First-principles data

| formula | space group | system | measured | theory | remark | highest-frequency Γ mode without LO–TO splitting [cm-1] |
|---|---|---|---|---|---|---|
| titanium aluminide | Cmmm, No. 65 | - | - | PET-OMAD-S (machine-learned potential) | without LO-TO splitting | 307 |
| WAsBr | - | two-dimensional (2D) nanosheet | - | BLYP | without LO-TO splitting | 248 |
| RuZrSrBaO6 | Pmmm, No. 47 | - | - | MACE-MPA-0 (machine-learned potential) | without LO-TO splitting | 714 |
| NiCo2Fe | P4/mmm, No. 123 | - | - | SevenNet-l3i5 (machine-learned potential) | without LO-TO splitting | 348 |
| PbCdSSe | P4/mmm | - | - | PBEsol | without LO-TO splitting | 173 |
| ordered AlTe0.5Se0.25S0.25 | P3m1, No. 156 | +1.5% (0001) biaxial strain | - | PBE+D3(BJ) | without LO-TO splitting | 446 |
| 3R-molybdenum disulphide | R3m, No. 160 | +0.75% [0001]/[11-20] shear strain | unstrained MoS2 (P63/mmc): highest zone-centre phonon = 470 cm⁻¹ (300 K, infrared reflectivity) | PBE+D3(BJ) | without LO-TO splitting | 463 |
| AlScLa2O6 | P4/mmm, No. 123 | - | - | SevenNet-0 (machine-learned potential) | without LO-TO splitting | 726 |
| silicon carbide | P3m1, No. 156 | - | SiC (3-layer polytype, F-43m): highest zone-centre phonon = 795 cm⁻¹ (Raman) | PBEsol | without LO-TO splitting | 925 |
| Al5Hg | P-6m2, No. 187 | - | - | PET-OMAD-S (machine-learned potential) | without LO-TO splitting | 300 |
| Al2Mo | P4/mmm, No. 123 | (001) in-plane biaxial strain of +1.5%, no out-of-plane cell relaxation | - | r2SCAN | without LO-TO splitting | 357 |
| TiGeO4 | Pmn21 | on the lattice of SnGeO4 | - | PBE | without LO-TO splitting | 716 |
| Mg2PI | P3m1, No. 156 | in the Mg2PBr lattice | - | PBE | without LO-TO splitting | 342 |
| CaTiO3 | R3m | - | - | MACE-MPA-0 (machine-learned potential) | without LO-TO splitting | 614 |
| In4Cu3 | I4/mmm, No. 139 | - | - | PBEsol | without LO-TO splitting | 201 |
| Zr3GeO8 | Cmmm | - | - | PBEsol | without LO-TO splitting | 777 |
| Al5P3As2 | I-4m2 | -1.5% biaxial strain in the (110) plane | - | PBEsol | without LO-TO splitting | 455 |
| IrCu | Pm-3m | - | - | SevenNet-l3i5 (machine-learned potential) | without LO-TO splitting | 200 |
| RuNiCuAl | P4mm | - | - | PBEsol | without LO-TO splitting | 334 |
| Ge2Sn | P-3m1 | - | - | r2SCAN | without LO-TO splitting | 261 |
| lead(II) iodide | - | two-dimensional (2D) nanosheet, isotropic in-plane strain of +2% | - | PBE+D3(BJ) | without LO-TO splitting | 120 |
| In7P5As2 | C2, No. 5 | 48% unlike-species pairs, C2 ordering | - | PET-OMAD-S (machine-learned potential) | without LO-TO splitting | 331 |
| zincblende cadmium(II) oxide | - | +1.5% (001) biaxial strain | unstrained CdO (rocksalt, Fm-3m): highest zone-centre phonon = 262 cm⁻¹ (infrared measurements) | LDA | without LO-TO splitting | 361 |
| ordered CdS0.5Te0.5 | P-4m2, No. 115 | +1% (110) biaxial strain | - | LDA | without LO-TO splitting | 268 |
| fluorite-type PtAl2 | Fm-3m | - | - | EAM (force field) | without LO-TO splitting | 245 |
| ScInO3 | R3c | - | - | MACE-MPA-0 (machine-learned potential) | without LO-TO splitting | 606 |
| sodium arsenide | Fm-3m, No. 225 | uniaxial strain ∥ [110]: -1.5% | - | optB88-vdW | without LO-TO splitting | 190 |
| zinc-blende InSb | F-43m | +1% uniaxial strain along [111], other dimensions held | unstrained InSb (F-43m): highest zone-centre phonon = 184.8 cm⁻¹ | PET-MAD-S 1.6 (machine-learned potential) | without LO-TO splitting | 174 |
| zirconium silicon telluride | P4/nmm, No. 129 | - | - | LDA | without LO-TO splitting | 337 |
| Mg2AsBr | R3m, No. 160 | 2 GPa | - | PBE | without LO-TO splitting | 342 |
| ordered PbGe0.5Si0.5O4 | Pm, No. 6 | - | - | MACE-MPA-0 (machine-learned potential) | without LO-TO splitting | 731 |
| chalcopyrite AgGaSe2 | I-42d | -2.4% biaxial strain in the (001) plane | unstrained AgGaSe2 (I-42d): highest zone-centre phonon = 252 cm⁻¹ (by infrared spectroscopy) | CHGNet 0.3.0 (machine-learned potential) | without LO-TO splitting | 202 |